DFT results

DD-RSH-CAM predicts that CsBaIrH6 (F-43m) has a theoretical maximum gap around the Fermi energy of 5.721 eV and a theoretical occupied-unoccupied gap of 5.721 eV.

DD-r2SCANH predicts that Mg7ZnO8 (Pmmm) has a theoretical maximum gap around the Fermi energy of 7.462 eV and a theoretical occupied-unoccupied gap of 7.462 eV.

r2SCAN+D3(BJ) predicts that the (010) surface of Ba3Au4 (Immm) (11.7 Å film) has a workfunction of 2.5 eV.

DFT-PBEsol gives the neutral C vacancy (next to 2 Fe) in monoclinic Y$_{2}$FeC$_{2}$ (C2/m, No. 12) (supercell of 30 atoms) a near-Fermi-level density of states (DOS, window half-width ≈ 0.4 eV) of 0.668 states/eV per atom, a spin polarization P close to the Fermi level of 3.11 %, a cell spin magnetic moment of 4.768 Bohr magnetons and a maximum local spin moment of 1.296 Bohr magnetons.

DFT (r2SCAN) gives V5Ru3 (Cmmm) a lattice parameter along the a axis of 5.962 angstrom, a lattice constant b of 8.440 angstrom, a cell length c of 4.216 angstrom, a D$_{calc}$ of 8.733 g/cm³, an average nearest-neighbor distance of 2.572 angstrom and an average distance from V to its 8 nearest neighbors of 2.581 angstrom.

DFT (LDA) gives the neutral Te vacancy (site 6 of 7) in trigonal W$_{2}$Mo$_{2}$STe$_{7}$ (P3m1, No. 156) (36-atom supercell, referenced to the pure elements) (remark: doubtful: it includes the strain energy of another functional's geometry) a defect formation enthalpy ΔH$_{f}$ of 2.3 eV.

MACE-MPA-0 (machine-learned potential) predicts that the neutral C vacancy (site 4 of 5) in trigonal NbWSi$_{3}$C$_{5}$ (P3m1, No. 156) (40-atom supercell, referenced to the pure elements) has a defect formation enthalpy ΔH$_{f}$ of 0.1 eV.

PET-MAD-S 1.6 (machine-learned potential) gives monoclinic Ag$_{2}$HgSiS$_{3}$Se (Cm, No. 8) an E$_{form}$ of -0.4 eV per atom.

hybrid DFT (HSE06) predicts that a neutral interstitial F atom in monoclinic LaCoN$_{3}$ (C2/m, No. 12) (supercell of 30 atoms) (remark: doubtful: the cells may be in different spin or electronic states, so their differences needn't come from the stated change) has a theoretical maximum gap around the Fermi energy of 0.579 eV.

DFT-PBEsol predicts that the neutral As vacancy in a sheet of Te$_{2}$As$_{2}$Se (60-atom supercell, referenced to the pure elements) has a defect formation enthalpy ΔH$_{f}$ of 2.0 eV.

DFT-PBEsol predicts that a tetragonal Zn$_{3}$SSe$_{2}$(100) slab (I$\bar{4}$m2, No. 119) (5.9-Å-thick slab) has a theoretical direct band gap of 2.030 eV.

hybrid DFT (HSE06) predicts that tetragonal BaZrN$_{2}$ (P4/nmm, No. 129) has a theoretical band gap of 2.1 eV. When BaZrN2 (P4/nmm) is measured, the band gap is 1.97 eV (polycrystal, optical absorption edge).

OFR2 gives orthorhombic Mg$_{4}$La$_{2}$PtCu (Amm2, No. 38) a mean atomic volume of 23 A^3/atom.

optPBE-vdW predicts that a (100) slab of MoFePtNi (thickness: approx. 7 Å) has a workfunction of 4.9 eV.

DFT-PBEsol predicts that orthorhombic CaNi$_{3}$PdGa$_{6}$ (Amm2, No. 38) has a mean atomic volume of 15 A^3/atom.

hybrid DFT (HSE06) gives the neutral S vacancy (5-fold site) in tetragonal Sr$_{4}$GeS$_{5}$ (I4, No. 79) (supercell of 40 atoms) a theoretical maximum gap around the Fermi energy of 1.575 eV and a theoretical occupied-unoccupied gap of 1.575 eV.